Within DFT-PBEsol, CoAgAl₃ (space group P3m1, no. 156) is found to have a density of 5.445 g/cm³, a mean distance to the nearest neighbour of 2.471 Å, a lattice constant a of 4.139 Å, a lattice constant c of 5.093 Å and a mean distance from the Ag site to its 11 nearest neighbours of 2.689 Å.
ZnSiN₂ (space group P3m1, no. 156) ((0001) biaxial strain, ε = -2%) was studied in mBJ, where its hole mass (harmonic mean over directions) equals 0.858 m_e.
α-Sn ((001) biaxial strain, ε = -1%) was studied in DFT-r2SCAN, where its volume equals 35.0 Å³ per atom. Experiment gives unstrained Sn (Fd-3m) a volume of 34.19 Å³/atom (diffraction).
Li₂HI (space group P4/mmm, no. 123) was studied in DFT-PBEsol, where its elastic Debye temperature equals 283.0 K.
C15 HfW2 (space group Fd-3m) was studied in DFT-PBEsol, where its volume equals 17.9 Å³ per atom. When it is measured, the volume is 18.28 Å³/atom (diffraction).
Within DFT-PBEsol, ordered ZnS₀.₅Te₀.₅ (space group P3m1, no. 156) ((0001) biaxial strain, ε = -2%) is found to have a bulk modulus of 68 GPa.
FeSb (space group P6₃/mmc, no. 194) was studied in DFT-PBEsol (remark: not the ground state), where its net moment equals 0.56 μB per atom.
Within PET-MAD-S 1.6 (machine-learned potential), TaWTi₂ (space group Fm3̄m, no. 225) (remark: without LO-TO splitting) is found to have a top optical phonon of 234 cm⁻¹.
Within DFT (LDA), antiperovskite Ti₃InC is found to have a density of states within about 0.2 eV of the Fermi level of 0.673 states/eV per atom.
Within DFT-PBEsol, YB₂ (space group P6/mmm, no. 191) (in the LuB₂ lattice) is found to have a density of states within about 0.2 eV of the Fermi level of 0.349 states/eV per atom, a mean Fermi velocity of 5.558 10⁵ m/s, a Drude plasma energy (mean over directions) of 5.367 eV, a Drude plasma energy (in the basal plane) of 5.619 eV, a Drude plasma energy (along c) of 4.825 eV and a resistivity times mean free path, ρλ (mean over directions) of 10.94 10⁻¹⁶ Ω m².
Within DFT-r2SCAN, cubic ZrN (at a pressure of 4 GPa) is found to have an electron-phonon coupling constant λ of 0.820 and an electrons' mean free path at 300 K of 5.051 nm. In experiments on ZrN (Fm-3m) at ambient pressure, the electron–phonon coupling constant is 0.67.
Within DFT-PBEsol, antifluorite K₂Se (in the K₂S lattice) is found to have a mean distance to the nearest neighbour of 3.180 Å and a mean distance from the Se site to its 8 nearest neighbours of 3.180 Å.